Simulation summary

At the r2SCAN level, chalcopyrite silver gallium selenide (#122) shows a lowest optical phonon at the zone centre (negative if imaginary) of 24.83 cm⁻¹.

According to r2SCAN, Bi2Se3 (R-3c) (remark: without LO-TO splitting) has a highest zone-center phonon frequency of 173 cm⁻¹. In experiments on Bi2Se3 (rhombohedral, R-3m), the highest zone-centre phonon is 174 cm⁻¹ (Raman spectroscopy).

At the PBEsol level, Cu₂Zr₃ (#139) (remark: without LO-TO splitting) shows a highest zone-center phonon frequency of 230 cm⁻¹.

At the HSE06 level, Sr₄Ba₃O₇ (#71) (uniaxial [001] strain of -2.4%) shows a computed band gap of 3.86 eV.

At the HSE06 level, Sn2HfO4 (P42/mbc) shows a computed smallest direct gap of 2.716 eV.

According to HSE06, nickel monoaluminide (#59) (remark: without LO-TO splitting) has a highest zone-center phonon frequency of 355 cm⁻¹.

According to MACE-MPA-0 (machine-learned potential), Nb₂TiSb (#131) (remark: without LO-TO splitting) has a highest zone-center phonon frequency of 308 cm⁻¹.

According to PBEsol+DMFT, PtTiNbSe₆ (#156) has a largest lasting moment of a d shell in the paramagnet of 0.205 μB, a largest instantaneous moment of a d shell of 1.714 μB and a mass enhancement of the quasiparticles of 1.136.

According to PET-MAD-S 1.6+D3(BJ) (machine-learned potential), Ga₃AlRb₄Si₂Ge₂ (#44) has a lowest optical phonon at the zone centre (negative if imaginary) of 49.06 cm⁻¹.

At the rVV10 level, Ca₂AsPS₆ (#146) shows a hole mass (harmonic mean over directions) of 1.638 m_e, a shear modulus (Hill average) of 14.89 GPa, a Young's modulus (Hill average) of 37.48 GPa, a highest zone-centre vibration of the computed cell of 530.8 cm⁻¹, an energy of mixing from CaPS3 and CaAsS3 in the R-3 structure of 3.332 meV/atom and a Poisson's ratio (Hill average) of 0.259.

At the LDA level, Ta2NbSi2C5 (P3m1) shows a density of states within about 0.2 eV of the Fermi level of 0.418 states/eV per atom.

According to PET-MAD-S 1.6 (machine-learned potential), Be4CdZn3Se8 (P3m1) has a formation energy of -0.83 eV per atom.

According to rev-vdW-DF2, 1T-HfS2 (P-3m1) (+3.6% uniaxial strain along [1-100]) has a lowest optical phonon at the zone centre (negative if imaginary) of 136.1 cm⁻¹, a mean lattice thermal conductivity at 300 K of 10.49 W/(m K), a lattice thermal conductivity across the c axis at 300 K of 14.23 W/(m K), a lattice thermal conductivity along the c axis at 300 K of 3.021 W/(m K) and a mean lattice thermal conductivity at 300 K with a single isotope of each element of 10.55 W/(m K).

According to r²SCANh, Cd₄SSe₃ (#6) (+1.6% biaxial strain in (001), no Poisson relaxation) has a computed band gap of 1.60 eV.

At the HSE12s level, Ga₇InSb₈ (#160) shows a computed smallest direct gap of 0.544 eV.

At the PET-OMat-S (machine-learned potential) level, Ni₄PdCo (#65) shows a lowest optical phonon at the zone centre (negative if imaginary) of 146.3 cm⁻¹.

According to PET-OMAD-S (machine-learned potential), AuRuOsSc₃ (#139) has a shear modulus (Hill average) of 57.51 GPa, a Young's modulus (Hill average) of 151.2 GPa, a highest zone-centre vibration of the computed cell of 320.7 cm⁻¹, an energy of mixing from Sc3Ru2Au and Sc3Os2Au in the P4/mmm structure of 1.480 meV/atom, a Poisson's ratio (Hill average) of 0.315 and a longitudinal speed of sound in a polycrystal of 4.557 km/s.

According to LAK, SnCd₂Ti (#123) (at the lattice parameters of TiAu₂Sn) has a density of states within about 0.2 eV of the Fermi level of 0.354 states/eV per atom and a mean Fermi velocity of 5.610 10⁵ m/s.

According to HSE06, MgSn5 (P-62m) has a volume of 25.9 Å³ per atom.

According to r2SCAN, ZnMgSeS (#1) (+1.2% equibiaxial strain in (001)) has a computed band gap of 2.45 eV.

At the r2SCAN level, Ni₆TaSi₄ (#187) shows a volume of 11.7 Å³ per atom.

At the r2SCAN level, NiRu₂Mo (#123) shows a density of 11.20 g/cm³, a mean distance to the nearest neighbour of 2.637 Å, a lattice constant a of 3.807 Å, a lattice constant c of 3.650 Å and a mean distance from the Mo site to its 12 nearest neighbours of 2.655 Å.

According to optB88-vdW, TiSe2 (P63mc) (-1.6% biaxial strain in the (0001) plane) has a lowest optical phonon at the zone centre (negative if imaginary) of 26.03 cm⁻¹.

At the MACE-MPA-0 (machine-learned potential) level, IrSi2 (Pnnm) shows a formation energy of -0.43 eV per atom.

At the BLYP level, Ni₅GeAl (#123) shows a density of states within about 0.2 eV of the Fermi level of 1.021 states/eV per atom.

According to PBEsol, InB₄NAs₄ (#160) (+1.2% equibiaxial strain in (101̄0)) has an energy relative to the unstrained cell of 3.957 meV/atom and a mean in-plane stress, positive in tension of 3.679 GPa.

According to AK13, Mg₂Mn₃STe₄ (#160) (remark: not the ground state) has a net magnetic moment of 1.50 μB per atom.

At the r2SCAN level, ZnHgS₂ (#33) shows a hole mass (harmonic mean over directions) of 0.310 m_e.

At the PET-OMAD-S+D3(BJ) (machine-learned potential) level, Al₄P₂AsSb (#25) (at 0.5 GPa) shows a mean lattice thermal conductivity at 300 K of 26.12 W/(m K) and a mean lattice thermal conductivity at 300 K with a single isotope of each element of 26.43 W/(m K).

According to PET-OMat-S (machine-learned potential), Zr2AuAg (Pmmm) (remark: doubtful: it relaxed to a cell whose proportions differ from the given one's by over 8%; without LO-TO splitting) has a highest zone-center phonon frequency of 192 cm⁻¹.

According to MS1, NbW₂HfSi₄ (#25) (remark: doubtful: it includes the strain energy of another functional's geometry) has a formation energy of -0.08 eV per atom.

At the PBEsol level, InAl2SbAs2 (P3m1) shows a shear modulus (Hill average) of 30.65 GPa, a Young's modulus (Hill average) of 78.39 GPa, an elastic constant C11 of 105.0 GPa, an elastic constant C12 of 38.28 GPa and an elastic constant C13 of 32.76 GPa.